Calculated properties

| formula | symmetry | system | functional | remark | result | measured |
|---|---|---|---|---|---|---|
| δ2-MoN | - | ε_biax = -0.8% in the (112̄0) plane | DFT-PBEsol | - | strain perpendicular to the (112̄0) plane 0.642 % | - |
| β-quartz GeO2 | P6222 | - | DFT-PBE | doubtful: it includes the strain energy of another functional's geometry | relative energy E_rel (reference: Ima2 structure) 58.59 meV atom⁻¹ | - |
| rhombohedral BaTiO3 | R3m | - | rigid-ion Morse (force field) | doubtful | V/N 13 Å³ per atom | volume 12.84 Å³/atom (diffraction) |
| K₂AgGaCl₆ | Fm3̄m | - | HSE06@PBE | - | theoretical band gap Eg 2.0 eV | - |
| NaNbOH₃ | P1̄ | at 9 GPa | DFT-r2SCAN | - | theoretical band gap Eg 0.0 eV | - |
| Cs₂LaYZn₂Te₆ | C2/m | +2% uniaxial deformation along [001] | DFT-PBE | - | effective mass of electrons 0.35 m0 | - |
| honeycomb Na₂IrO₃ | - | -1.2% uniaxial deformation along [010] | DFT-PBEsol | - | N(E) within ~0.4 eV of EF 0.479 states/eV per atom; spin polarization near the Fermi level -38.78 %; largest on-site spin moment 0.440 Bohr magnetons; ΔE vs. the undeformed cell 0.673 meV atom⁻¹; uniaxial stress (tension positive) -1.574 GPa | unstrained Na2IrO3 (C2/m): ordered moment 0.22 μB (for Ir, zigzag order, neutron diffraction) |
| hcp Mg | - | at 2 GPa | RPBE+D3 | doubtful | average Fermi velocity 9.016 10⁵ m/s | - |
| Pb₂TiNbO₆ | Amm2 | - | MACE-MPA-0 (machine-learned potential) | doubtful: it relaxed to a cell whose proportions differ from the given one's by over 8%; without LO-TO splitting | highest phonon wavenumber at q = 0 (without LO–TO splitting) 716 1/cm | - |
| Bi₂S₃ | R3̄m | ε_biax = +1.5% in the (0001) plane | r2SCAN+D3(BJ) | - | ΔE vs. the undeformed cell 3.556 meV atom⁻¹; avg. in-plane stress (+ = tension) 1.487 GPa | - |
| InGaTe₂ | I222 | ε_biax = -4.5% in the (001) plane | DFT-r2SCAN | - | ΔE vs. the undeformed cell 22.25 meV atom⁻¹; avg. in-plane stress (+ = tension) -2.638 GPa | - |
| NaLiBi₂O₆ | R3 | - | WC | - | effective mass of electrons 0.32 m0 | - |
| CuHgCl4 | P-4m2 | - | PBEsol+D3(BJ) | - | magnetic moment 0.2 μB per atom | - |
| Sc₃AuN | Pm3̄m | - | PET-OMat-S (machine-learned potential) | - | E_f -1.2 eV per atom | - |
| RuFeNiSi₆ | Imm2 | - | MACE-MPA-0 (machine-learned potential) | - | E_f -0.4 eV per atom | - |
| Ru₃Mo | Pmmm | - | rev-vdW-DF2 | - | N(E) within ~0.2 eV of EF 0.997 states/eV per atom | - |
| WTiO₄ | I4̄m2 | (001) biaxial strain, ε∥ = +3%, ε⊥ = 0 | rSCAN | - | N(E) within ~0.2 eV of EF 0.431 states/eV per atom; ΔE vs. the undeformed cell 39.66 meV atom⁻¹; avg. in-plane stress (+ = tension) 18.48 GPa | - |
| TaVSe5 | I4mm | at 1 GPa | DFT-PBE | - | V/N 37 Å³ per atom | - |
| kesterite-type Cu₂ZnSnS₄ | - | - | DFT-PBE | - | theoretical band gap Eg 0.0 eV | - |
| Ti₃NiSi₄ | Pm | at 7.5 GPa | DFT-PBEsol | - | V/N 13 Å³ per atom | - |
| tausonite (SrTiO₃) | - | +1.2% uniaxial deformation along [110] | DFT-PBE | - | theoretical band gap Eg 1.8 eV | unstrained SrTiO3 (Pm-3m): band gap 3.2 eV (powder, photoelectrochemical photocurrent spectrum) |
| NbWS2Se2 | P-6m2 | on the lattice of ReWS2Se2 | rev-vdW-DF2 | - | electronic DOS g(EF) 0.869 states/eV per atom | - |
| cubic LaAlO3 | Pm-3m | +1% biaxial strain in the (001) plane, other dimensions held | LAK | doubtful | harmonic mean of the directional hole effective masses 0.940 m0 | - |
| WMoO₄ | P2₁/c | - | DFT-PBEsol | - | E_f -2.0 eV per atom | - |
| SiCO4 | P2 | -2.4% biaxial strain in the (010) plane | DFT-PBEsol | - | effective mass of electrons 0.58 m0 | - |
| In2Ga4AlP7 | Imm2 | - | PBE0 | - | theoretical smallest direct gap 2.786 eV | - |
| Zn₆S₂Se₃Te | Cm | ε = -3.6% along [010], all other strain components zero | Stillinger-Weber (force field) | - | ΔE vs. the undeformed cell 13.36 meV atom⁻¹; uniaxial stress (tension positive) -5.463 GPa | - |
| Al₄AsPSe₃ | P6̄m2 | cell parameters taken from Al₄AsPS₃ | PBE+D3(BJ) | - | theoretical band gap Eg 0.0 eV | - |
| MgSn₃O₄ | Pmm2 | at 4.5 GPa | DFT-HSE06 | - | theoretical band gap Eg 0.7 eV | - |
| BaSrHf₂O₆ | Imm2 | - | DFT-PBEsol | doubtful | harmonic mean of the directional hole effective masses 2.070 m0 | - |
| CsTlTiF₆ | P3m1 | -3% uniaxial deformation along [112̄0] | DFT-PBEsol | - | lattice parameter a 6.032 Å; lattice parameter c 5.181 Å; density 5.192 g/cm3; average nearest-neighbor distance ⟨dNN⟩ 2.108 Å; d_min(Tl–first shell) 2.819 Å; distance from Tl to its farthest first-shell neighbor 3.102 Å | - |
| Sr2HfMnO6 | P4/mmm | - | DFT-PBEsol | not the ground state | magnetic moment 0.3 μB per atom | - |